DFT (r2SCAN) run on Ni4Mn (space group I4/m, tetragonal) finished: shear modulus G = 90 GPa, Young's modulus = 234 GPa; vs experimental value: Ni4Mn (alloy, Fm-3m): Young's modulus = 191 GPa (nanoindentation)
r2SCAN+rVV10 run on InAs4Te7 (space group P-3m1, trigonal) finished: magnetic moment per atom = 0.00 μ_B/atom